Simulation summary

crystal & space group & system & functional & remark & result & experiment \\
\hline
zincblende mercury selenide & F$\bar{4}$3m, cubic & - & PET-OMat-S (machine-learned potential) & - & compression modulus 39 GPa & bulk modulus 50 GPa (zincblende) \\
orthorhombic As2 I2 Nb1 Sb1 & No. 44 & - & DFT (PBEsol) & - & formation energy from the elements -0.20 eV atom⁻¹ & - \\
tetragonal niobium(V) oxide & I4/mmm, tetragonal & - & SevenNet-l3i5+D3(BJ) (machine-learned potential) & - & formation energy from the elements -2.34 eV atom⁻¹ & Nb2O5 (phase not stated): formation enthalpy -462.96 kcal/mol (298 K) \\
Ga8P3As2Sb3 & P3m1 & - & revPBE & - & calculated band-gap energy 0.00 eV & - \\
tetragonal In$_2$AlSb$_3$ & I$\bar{4}$m2, tetragonal & - & MACE-MPA-0 (machine-learned potential) & - & G$_{VRH}$ 19.16 GPa; aggregate Young's modulus Y (VRH) 50.14 GPa; single-crystal elastic constant C11 75.67 GPa; single-crystal elastic constant C12 19.12 GPa; single-crystal elastic constant C13 36.01 GPa; single-crystal elastic constant C33 58.64 GPa & - \\
rhombohedral ordered In$_{0.2}$Sc$_{0.8}$N & R$\bar{3}$m, rhombohedral & - & PET-OMat-S (machine-learned potential) & - & volume 11.8 A^3/atom & - \\
In2Al3P2As3 & R3m & at 4 GPa & DFT (PBEsol) & without LO-TO splitting & ω$_{max}$(Γ) 448 cm^-1 & - \\
Li6PAs & P-6m2 & +4.5% biaxial strain in the (10-10) plane & SCAN & - & calculated minimum direct band gap 2.041 eV & - \\
hexagonal Ge$_5$Sn & P$\bar{6}$2m, hexagonal & - & GFN1-xTB (tight binding) & - & volume 25.4 A^3/atom & - \\
orthorhombic titanium(III) oxychloride & Pmmn, orthorhombic & -1.5% equibiaxial strain in (001) & r²SCAN+D3(BJ) & - & length of lattice vector a 3.197 Å; b-axis length 3.937 Å; unit-cell parameter c 7.554 Å; density 3.468 g/cm3; average nearest-neighbor distance 2.113 Å; minimum first-shell distance around Ti 1.972 Å & TiOCl (orthorhombic undistorted, Pmmn): a = 3.786, c = 8.045 Å (diffraction, on the paper's own axes); unstrained TiOCl (FeOCl type, Pmmn): density 3.14 g/cm³ (293 K, pycnometry) \\
Ti3Nb & Amm2 & - & MS2 & doubtful: it includes the strain energy of another functional's geometry & total energy with respect to the Pm$\bar{3}$m structure -29.83 meV atom⁻¹ & - \\
hexagonal NbSiC$_2$ & P6$_3$mc, hexagonal & - & PET-OMat-S (machine-learned potential) & - & compression modulus 185 GPa & - \\